{"formula": "sodium ferrate(V) (Na3FeO4)", "sg": "I-42m, #121", "xc": "r²SCAN+U", "theoretical density [g/cm³]": 2.68}
{"formula": "SiCl4, 450 °C", "xc": "B3LYP-D3(BJ) energies with OrbMol vibrations in transition-state theory", "common logarithm of the selectivity for the oxide surface": -2.74}
{"formula": "SrAuSb", "sg": "P63/mmc", "xc": "r²SCAN+rVV10", "V/N [Å³/atom]": 27.7, "lab value": "volume 27.40 Å³/atom (diffraction)"}
{"formula": "ErThAl4", "sg": "P6/mmm, #191", "xc": "r²SCAN", "E_f [eV per atom]": -0.50}
{"formula": "LaIr3Ga2", "sg": "P6/mmm, #191", "xc": "r²SCAN", "calculated energy band gap [eV]": 0.00}
{"formula": "Rh2SnSbP2", "sg": "P2_1, #4", "xc": "r²SCAN", "V/N [Å³/atom]": 18.6}
{"formula": "La3PbC", "sg": "Pm-3m", "case": "(210) surface", "xc": "r²SCAN+rVV10", "surface energy [J/m^2]": 1.08}
{"formula": "La3Mg4Ge4", "sg": "Immm, #71", "case": "(011) surface", "xc": "r²SCAN", "surface energy [J/m^2]": 0.82}
{"formula": "alpha-zirconium nitride chloride", "sg": "Pmmn, #59", "xc": "r²SCAN+rVV10", "theoretical density [g/cm³]": 3.96, "signed distance to the hull of all other phases (positive above) [meV atom⁻¹]": 59, "cohesive energy of the solid [eV per atom]": 6.16}
{"formula": "TlCuRh2Se4", "sg": "R3m", "xc": "r²SCAN+rVV10", "calculated energy band gap [eV]": 0.00}
{"formula": "ScIr2Si2", "sg": "I4/mmm", "xc": "r²SCAN", "magnetic moment [Bohr magnetons per atom]": 0.00}
{"formula": "Si: silicon with 1 As and 1 C added, and 3 Si removed, structure f0dc77", "xc": "Our DFT code (PBEsol)", "ΔE vs. initial structure [eV]": -0.39}
{"formula": "KAlTe2", "sg": "C2/c, #15", "xc": "r²SCAN+rVV10", "magnetic moment [Bohr magnetons per atom]": 0.00}
{"formula": "antiperovskite Y3SnC", "xc": "r²SCAN", "theoretical density [g/cm³]": 5.65, "signed distance to the hull of all other phases (positive above) [meV atom⁻¹]": -31, "cohesive energy of the solid [eV per atom]": 5.43, "density of states at the Fermi level [per eV per atom]": 0.44}
{"formula": "rhombohedral SbI3", "sg": "R-3", "case": "(0001) surface", "xc": "r²SCAN+rVV10", "electron affinity (semilocal DFT) [eV]": 3.94, "E_vac − E_VBM (semilocal DFT) [eV]": 6.23}
{"formula": "ZrSiTe", "sg": "P4/nmm", "xc": "r²SCAN+D4", "energy of exfoliation [meV Å⁻²]": 21.1, "E_exf (no vdW term) [meV Å⁻²]": 8.3}
{"formula": "YZrRh2", "sg": "Pm-3m", "xc": "r²SCAN+rVV10", "calculated energy band gap [eV]": 0.00}
{"formula": "TmNi2P2", "sg": "Pnma, #62", "xc": "r²SCAN", "remark": "4f moments left out", "magnetic moment [Bohr magnetons per atom]": 0.00}
{"formula": "CeAc2O5", "sg": "R-3m, #166", "xc": "r²SCAN", "V/N [Å³/atom]": 16.5}
{"formula": "TiCuHg2", "sg": "I-4m2, #119", "xc": "r²SCAN", "V/N [Å³/atom]": 17.5}
{"formula": "Ra3La4O9", "sg": "R3", "case": "element: O, temperature: 1200, vacancies: 2", "xc": "PET-MAD corrected by r²SCAN, by classical dynamics", "remark": "an upper limit", "base-10 logarithm of the oxygen tracer diffusivity D* (or its upper bound) at 1200 K and 2% vacancies on the O sublattice, by MD using a DFT-corrected machine-learning potential [cm²/s]": -6.18, "log σ_ion (or upper bound) for O at T = 1200 K and 2% O-site vacancy concentration [log₁₀ of S/cm]": -0.83}
{"formula": "AlN: AlN with 2 C and 1 H added, structure 0beba0", "xc": "Our DFT code (PBEsol)", "ΔE vs. initial structure [eV]": 0.49}
{"formula": "Ge_(1−x)Si_x (x = 10%) doped with 10^19.92 cm⁻³ Ga and grown at 900 °C", "xc": "VASP (PBEsol)", "log₁₀ of the valence-band hole concentration in cm⁻³": 19.92, "log10 concentration at the solubility limit (at./cm³)": 20.93, "supersaturation of the dopant [eV]": -0.687}
{"formula": "L12 NbRh3", "case": "(110) surface", "xc": "GGA-PBE", "surface energy [J/m^2]": 2.54}
{"formula": "AlTe2", "sg": "C2/m, #12", "xc": "r²SCAN+rVV10", "theoretical density [g/cm³]": 4.92, "signed distance to the hull of all other phases (positive above) [meV atom⁻¹]": 126, "cohesive energy of the solid [eV per atom]": 3.23}
{"formula": "CuGaO2, doped with 10^18 cm⁻³ Mg, grown at 910 °C with anion share 1 and copper share 0.5 and 10^0 bar of hydrogen, annealed at 600 °C", "xc": "Our DFT code (r²SCAN)", "remark": "hydrogen from H2 or its compound with the anion, whichever gives it the lower chemical potential", "log10 of the compensating charge concentration in cm⁻³": 15.11, "supersaturation of the dopant [eV]": -1.05}
{"formula": "Th2Sn", "sg": "P6_3/mmc, #194", "case": "(11-20) surface", "xc": "GGA-PBE", "work function φ [eV]": 3.41}
{"formula": "KBa2NbO5", "sg": "I4/mcm", "xc": "HSE", "calculated Eg^dir [eV]": 3.39}
{"formula": "Li4TeI2", "sg": "P-3m1, #164", "case": "(0001) surface", "xc": "r²SCAN+rVV10", "ionization energy [eV]": 6.33}
{"formula": "SiO2: α-quartz with 2 O removed, structure 684dbd", "xc": "Our DFT code (PBEsol)", "ΔE vs. initial structure [eV]": -0.02}
{"formula": "MoSi2-type Hf2Cu", "case": "(001) surface, alternative slab cut", "xc": "r²SCAN+rVV10", "surface energy [J/m^2]": 2.15}
{"formula": "rhombohedral aluminum carbide", "case": "(0001) surface", "xc": "r²SCAN+rVV10", "surface energy [J/m^2]": 1.40}